First-principles data

Crystal; Space group; Functional; Computed bandgap energy Eg from HISS [eV]; Computed difference between the lowest direct and fundamental band gaps (E_dir − Eg) in HISS [eV]; lab value
Sn3O4; P21/c, monoclinic; HISS; 2.93; 0.06; Sn3O4 (P21/c): band gap 2.61 eV (nanostructure, diffuse reflectance)